Simulation summary

Compound, Symmetry, experiment, Theory, Result
CuCN₂, "P6₃/mmc, no. 194", CuCN2 (Cmcm): volume = 10.86 Å³/atom (diffraction), r2SCAN meta-GGA, mean atomic volume 10.1 Å3/atom
Ga3PAs2, I-4m2, -, HSE06 hybrid DFT, calculated band gap 1.75 eV
delafossite AlAgO₂, "R3̄m, no. 166", -, HSE06 hybrid DFT, calculated minimum direct band gap 4.199 eV
AuBaGe₃, "I4mm, no. 107", -, HSE06 hybrid DFT, calculated band gap 0.00 eV